DFT results

When HZO [I41/a] is calculated with DFT-PBE, the calculated smallest direct gap is 4.267 eV.
Experimentally, AlN (F-43m) has a smallest direct gap of 5.93 eV (film, spectroscopic ellipsometry). When aluminum nitride [P-6m2] is calculated with HSE06@PBE, the calculated smallest direct gap is 2.823 eV.
When WMo3S3Te5 [Cm] (+2.4% shear strain between [010] and [001]) is calculated with DFT (LDA), the calculated smallest direct gap is 0.771 eV.
When Ba2ZrHfO6 [P4/mmm] is calculated with HSE06@PBE, the calculated smallest direct gap is 5.389 eV.
In experiments on CoSb3 (Im-3), the band gap is 0.23 eV (skutterudite). When cobalt triantimonide [Im-3] is calculated with DFT-r2SCAN, the calculated smallest direct gap is 0.540 eV.
When KAgGeS3 [P21] is calculated with PBE+D3(BJ), the calculated smallest direct gap is 1.857 eV.
When CsKCl2 [R-3m] (at 6 GPa) is calculated with HSE06@PBE, the calculated smallest direct gap is 6.614 eV.
When LaY5Al2O12 [Cm] is calculated with mBJ, the calculated smallest direct gap is 5.491 eV.